GGA-PBEsol run on AuVO2 in R-3m (remark: doubtful) finished: cell volume per atom = 13.0 Å³ per atom
r2SCAN+rVV10 run on HgPBr in No. 8 finished: electronic density of states near the Fermi level (within about 0.2 eV) = 0.086 states/eV per atom
LDA run on NiFe in Pmmn, +2% biaxial strain in the (001) plane, other dimensions held finished: calculated band gap Eg = 0.00 eV
GLLB-SC run on HfZrSe4 in P21/m finished: directionally averaged hole effective mass (harmonic mean) = 0.534 m_e
rev-vdW-DF2 run on CuGe2Zn3O6 in No. 99, on the lattice of CuGe2Sn3O6 finished: average nearest-neighbor distance ⟨dNN⟩ = 2.004 angstrom, mean distance between the zinc site and the 4 closest atoms = 1.959 angstrom
GGA-PBEsol run on HgAs2O6 in No. 162 finished: length of lattice vector a = 4.907 angstrom, lattice parameter c = 5.009 angstrom, mass density = 7.097 g/cm^3, average nearest-neighbor distance ⟨dNN⟩ = 1.911 angstrom [experiment: a = 4.85, c = 4.985 Å (293 K, diffraction)]
HSE06@PBE run on ZnMgGeO4 in No. 24 finished: calculated lowest direct bandgap = 4.250 eV
vdW-DF-C09 run on InScLa2O6 in No. 14, +2.4% biaxial strain in the (001) plane, other dimensions held finished: conduction-band effective mass = 0.57 m_e
PBE+U run on PbCo6Eu12 in No. 204 finished: length of lattice vector a = 10.51 angstrom
GGA-PBE run on TiMoAlC in P-3m1, at 6 GPa finished: electronic density of states near the Fermi level (within about 0.2 eV) = 0.304 states/eV per atom
PET-OMat-S (machine-learned potential) run on CuRh in No. 221 finished: modulus of rigidity (Hill average) = 35.86 GPa, Hill Young's modulus EH = 100.6 GPa, elastic stiffness constant C11 = 173.9 GPa, elastic stiffness constant C12 = 172.8 GPa, elastic stiffness constant C44 = 117.0 GPa, VRH Poisson's ratio = 0.403
GGA-PBEsol run on TiTa3Se8, sheet finished: electron work function = 4.89 eV